Within r2SCAN meta-GGA, Ag substituting for Cu in H2CuSe2O6 (P21/c) (1 in 4) (remark: not the ground state) is found to have a maximum atom-resolved spin moment of 0.700 μ_B.
Within r2SCAN meta-GGA, Co$_{2}$Ni$_{8}$Zn (C2/m) is found to have a magnetic moment of 0.80 μB per atom.
Pd$_{5}$O$_{8}$ (F$\bar{4}$3m) was studied in DFT (PBEsol), where its compression modulus equals 129 GPa.
Within HSE06 hybrid DFT, Au substituting for Ta in M'-YTaO4 (P2/c) (1 in 4) is found to have a calculated width of the largest electronic gap close to E$_{F}$ of 3.404 eV and a calculated highest occupied to lowest unoccupied eigenvalue gap of 3.404 eV. Experiment gives undoped YTaO4 (P2/c) a band gap of 5.1 eV (powder, absorption edge and luminescence excitation).
Within PET-OMat-S (machine-learned potential), CoPd$_{2}$Ni (R3m) is found to have a single-crystal elastic constant C44 of 64.66 GPa, a Voigt-Reuss-Hill Poisson ratio ν$_{VRH}$ of 0.315, a polycrystalline longitudinal elastic wave velocity v$_{l}$ of 5.088 km/s, a transverse sound velocity v$_{t}$ of the polycrystalline aggregate of 2.643 km/s and an elastic-constant Debye temperature T$_{D}$ of 371.6 K.
A Cl-on-S substitution (site 1 of 3) in γ-Li$_{3}$PS$_{4}$ (1 in 16) was studied in mTASK, where its net spin magnetisation per cell equals 0.999 μ_B and its maximum atom-resolved spin moment equals 0.326 μ_B.
Within DFT (PBEsol), Fe$_{8}$Co$_{4}$Si$_{3}$Ge (P$\bar{4}$3m) is found to have a calculated band-gap energy of 0.00 eV.
Within MACE-MPA-0 (machine-learned potential), BaInTeO$_{6}$ (P312) is found to have a cell volume per atom of 17.3 Å³/atom.
Within r²SCAN0, YAlGeO$_{5}$ (Pbam) is found to have a calculated width of the largest electronic gap close to E$_{F}$ of 7.318 eV and a calculated highest occupied to lowest unoccupied eigenvalue gap of 7.318 eV.
Within r²SCAN+SOC, TaNb$_{8}$(100) (I4/mmm) (4.9 Å film) (remark: doubtful: it includes the strain energy of another functional's geometry) is found to have a surface energy per unit area of 2.34 J m-2.
Within r2SCAN meta-GGA, a neutral Mn-on-Ru antisite (next to 12 Mn, 1 Nb and 3 Ru) in NbMn8Ru3 (P3m1) (36-atom cell) (remark: doubtful: the cells may be in different spin or electronic states, so their differences needn't come from the stated change) is found to have a net spin magnetisation per cell of 18.66 μ_B.
FePt$_{2}$Ga(100) (I4/mmm) (3.9 Å film) was studied in DFT (PBEsol), where its average nearest-neighbor distance ⟨d$_{NN}$⟩ equals 2.575 angstrom, its slab thickness between the outermost nuclei equals 2.153 angstrom and its minimum interatomic distance equals 2.559 angstrom.
CoIrGeSi3 (Cm) was studied in DFT (PBEsol), where its DOS within ~0.4 eV of E$_{F}$ equals 0.362 states/eV per atom.
Within r²SCAN+rVV10, V$_{2}$WMo$_{2}$(10$\bar{1}$1) (R$\bar{3}$m) (7.2 Å film) is found to have a surface energy per unit area of 3.77 J m-2.
Within r²SCAN+rVV10, a Cl-on-Te substitution (next to 3 As) in Ge$_{2}$As$_{2}$Te$_{5}$ (P$\bar{3}$m1) (20% Cl) is found to have a unit cell dimension a of 4.155 angstrom, a c of 16.30 angstrom and an atomic volume change ΔΩ/Ω$_{0}$ of -1.541 %.
Within r2SCAN meta-GGA, a neutral Ag vacancy (site 2 of 3) in Sr2Ag4SnGe3 (P-4m2) (30-atom cell, from the pure elements) is found to have a formation energy of 1.29 eV.
Within PBEsol+SOC, TaFeSi(100) (Pnma) (6.1 Å film) (remark: doubtful: the result may owe much to the strain of another method's geometry) is found to have a DOS within ~0.2 eV of E$_{F}$ of 1.059 states/eV per atom, a maximum atom-resolved spin moment of 2.104 μ_B and a maximum absolute site-resolved orbital moment m$_{orb}$ of 0.083 μ_B.
Within SCAN+rVV10, a Ni-on-In substitution in TlSe-type InGaTe$_{2}$ (I4/mcm) (1 in 8) is found to have a net spin magnetisation per cell of 1 μ_B and a maximum atom-resolved spin moment of 1.074 μ_B.
NbCu$_{2}$(100) (I4/mmm) (6.8 Å film) was studied in DFT (PBEsol), where its DOS within ~0.2 eV of E$_{F}$ equals 0.803 states/eV per atom.
CaMgLa$_{4}$Zn$_{6}$ (I4/mmm) was studied in DFT (PBEsol), where its compression modulus equals 46 GPa.
Within DFT (PBEsol), CsSnF$_{2}$Br (Cm) is found to have a cell volume per atom of 29.7 Å³/atom.
Within r2SCAN meta-GGA, the (110) surface of LaPt (Fm-3m) (8.4 Å film) is found to have a work function Φ of 3.23 eV.
Within DFT-LDA, CuAl$_{5}$ (P4/mmm) is found to have a DOS within ~0.4 eV of E$_{F}$ of 0.348 states/eV per atom.
Within HSE06 hybrid DFT, a Cu-on-Zn substitution (site 2 of 2) in MgZn$_{7}$O$_{8}$ (I$\bar{4}$m2) (1 in 14) is found to have a calculated width of the largest electronic gap close to E$_{F}$ of 2.404 eV, a calculated highest occupied to lowest unoccupied eigenvalue gap of 2.404 eV, a net spin magnetisation per cell of 1 μ_B and a maximum atom-resolved spin moment of 0.784 μ_B.
Within MS2, CaMgW2O8 (I-4) is found to have a formation energy from the elements of -2.53 eV atom⁻¹.
Sc2MoSi2 (P4/mbm) was studied in SevenNet-0 (machine-learned potential), where its Hill shear modulus equals 46.27 GPa, its Young's modulus (Voigt–Reuss–Hill average) equals 124.2 GPa, its single-crystal elastic constant C11 equals 200.0 GPa, its single-crystal elastic constant C12 equals 118.5 GPa, its single-crystal elastic constant C13 equals 103.1 GPa and its single-crystal elastic constant C33 equals 149.8 GPa.
Within PET-OMat-S (machine-learned potential), neutral H in an interstitial position in CoPd$_{9}$Cu$_{2}$ (P4/mmm) (48-atom cell, from the pure elements) (remark: not the ground state) is found to have a formation energy of -0.10 eV.
Within rVV10, a neutral Se vacancy (site 2 of 3) in Hf$_{4}$SSe$_{3}$Te$_{4}$ (Pm) (24-atom cell) is found to have a DOS within ~0.4 eV of E$_{F}$ of 0.357 states/eV per atom.
Within DFT-LDA, a neutral Cs vacancy in CsRbMg$_{2}$Sb$_{2}$ (P4mm) (24-atom cell, from the pure elements) (remark: doubtful: it includes the strain energy of another functional's geometry) is found to have a formation energy of 2.14 eV.
Mg$_{3}$La$_{3}$Au$_{2}$In(10$\bar{1}$0) (P$\bar{6}$2m) (6.5 Å film) was studied in HSE06 hybrid DFT, where its calculated band-gap energy equals 0.00 eV.
FeMn2Pd2Ni3 (P2/m) was studied in MACE-MPA-0 (machine-learned potential) (remark: not the ground state), where its formation energy from the elements equals -0.03 eV atom⁻¹.
Within DFT (PBEsol), a neutral F vacancy (site 2 of 4) in BaFe2F8 (C2) (33-atom cell) is found to have a mean outward NN displacement Δr around the defect of 0.249 angstrom and a maximum displacement of a host atom from its unrelaxed position of 0.456 angstrom.